First-principles data

r2SCAN predicts that VWSi$_{4}$ (space group Cmmm) (using the TaWSi$_{4}$ cell parameters) has a calculated band gap E$_{g}$ of 0.00 eV.
HSE06@PBE gives ordered Mg$_{0.5}$Cd$_{0.5}$Te (space group P$\bar{4}$m2) a calculated band gap E$_{g}$ of 2.26 eV.
PBE0 gives diamond (C) (+0.8% [001] uniaxial strain) a calculated band gap E$_{g}$ of 5.94 eV. When unstrained C (diamond, Fd-3m) is measured, the band gap is 5.5 eV (bulk).
WC predicts that antifluorite Li$_{2}$Se (+2% [111] uniaxial strain) has a calculated band gap E$_{g}$ of 2.79 eV.
GW (G0W0 from PBE) gives c-BN (uniaxially strained by +2.4% along [110], zero transverse strain) a calculated band gap E$_{g}$ of 5.77 eV. When unstrained BN (zincblende, F-43m) is measured, the band gap is 6.4 eV (300 K).
PW91 gives BaMg$_{2}$Sb$_{2}$ (space group P$\bar{3}$m1) (biaxially strained by +1.6% in the (0001) plane) a calculated band gap E$_{g}$ of 0.83 eV.
SCAN gives α-KHF$_{2}$ (space group I4/mcm) a calculated band gap E$_{g}$ of 7.98 eV.
HSE06@PBE predicts that zinc-blende CdS (biaxially strained by +1.5% in the (110) plane) has a calculated band gap E$_{g}$ of 1.92 eV. In the lab, unstrained CdS (zincblende, F-43m) shows a band gap of 2.4 eV (300 K, direct).
HSE06@PBE predicts that Ba$_{2}$PI (space group R$\bar{3}$m) has a calculated band gap E$_{g}$ of 1.89 eV.
PBE gives wurtzite ZnS (space group P63mc) a calculated band gap E$_{g}$ of 2.29 eV. Experiment gives it a band gap of 3.91 eV (2H, 2 K, gap at Gamma).
PBEsol predicts that HfTa$_{3}$C$_{4}$ (space group P4/mmm) has a calculated band gap E$_{g}$ of 0.00 eV.
HSE06@PBE predicts that CaGaSiH (space group P3m1) has a calculated band gap E$_{g}$ of 0.66 eV.
PW91 predicts that Ti$_{2}$HfC$_{2}$N (space group I4mm) has a calculated band gap E$_{g}$ of 0.00 eV.
WC gives WZ InP a calculated band gap E$_{g}$ of 0.60 eV. Experimentally, InP (P63mc) has a band gap of 1.42 eV (nanostructure, 300 K, photoluminescence).
GW (G0W0 from PBEsol) predicts that cubic GaAs (-0.5% [110] uniaxial strain) has a calculated band gap E$_{g}$ of 1.30 eV. When unstrained GaAs (F-43m) is measured, the band gap is 1.43 eV (bulk).
rev-vdW-DF2 predicts that MgZn$_{2}$O$_{3}$ (space group I$\bar{4}$m2) (biaxially strained by +2% in the (100) plane) has a calculated band gap E$_{g}$ of 1.32 eV. Measurements on MgZn2O3 (alloy, P63mc) find a band gap of 3.99 eV (film, optical transmission).
HSE06 gives ordered Ge$_{0.75}$Si$_{0.25}$ (space group P$\bar{4}$m2) (+3% [001] uniaxial strain) a calculated band gap E$_{g}$ of 0.75 eV.
HSE06@PBE predicts that Ca3BN3 (space group P4/mmm) (-1.2% biaxial strain in the (001) plane) has a calculated band gap E$_{g}$ of 1.62 eV.
LDA predicts that L11 PtCu (space group R-3m) has a calculated band gap E$_{g}$ of 0.00 eV.
TASK gives Sc$_{2}$AlN$_{3}$ (space group I4/mmm) a calculated band gap E$_{g}$ of 1.04 eV.
LDA gives Li$_{2}$O (space group Fm$\bar{3}$m) a calculated band gap E$_{g}$ of 4.88 eV. As measured, Li2O (Fm-3m) has a band gap of 8.0 eV (single crystal).
WC predicts that AgAuS (space group Cmcm) has a calculated band gap E$_{g}$ of 0.37 eV.
PBEsol gives Y3LuPt4Sb4 (space group P-43m) a calculated band gap E$_{g}$ of 0.25 eV.
PBE gives ordered Mg$_{0.5}$Hg$_{0.5}$S (space group P$\bar{4}$m2) (using the CdHgS$_{2}$ cell parameters) a calculated band gap E$_{g}$ of 1.01 eV.
LDA predicts that SrAgP (space group P6$_{3}$/mmc) (remark: doubtful: the gap is so narrow that the bands may be crossed or inverted) has a calculated band gap E$_{g}$ of 0.12 eV.
vdW-DF-C09 gives LaAuGe (space group P6$_{3}$mc) a calculated band gap E$_{g}$ of 0.00 eV.
PBEsol gives Pb3CdTe4 (space group R-3m) a calculated band gap E$_{g}$ of 0.29 eV.
LDA predicts that KAlSi (space group F$\bar{4}$3m) has a calculated band gap E$_{g}$ of 0.18 eV.
PBE0@PBE gives fluorite CdF$_{2}$ (at a pressure of 3 GPa) a calculated band gap E$_{g}$ of 6.00 eV. Experimentally, CdF2 (cubic fluorite, Fm-3m) at ambient pressure has a band gap of 8.0 eV.
PBE gives PtCu$_{3}$ (space group Pm$\bar{3}$m) (at a pressure of 3 GPa) a calculated band gap E$_{g}$ of 0.00 eV. Experimentally, PtCu3 (ordered L1_2, Pm-3m) at ambient pressure has a band gap of 0 eV (metallic, no gap).
r2SCAN+D4 gives fcc Ca (space group Fm$\bar{3}$m) a calculated band gap E$_{g}$ of 0.00 eV. As measured, it has a band gap of 0 eV (fcc, a metal, no gap).
BLYP predicts that La$_{2}$O$_{2}$Se (space group P$\bar{3}$m1) (+2.25% [0001] uniaxial strain) has a calculated band gap E$_{g}$ of 2.27 eV.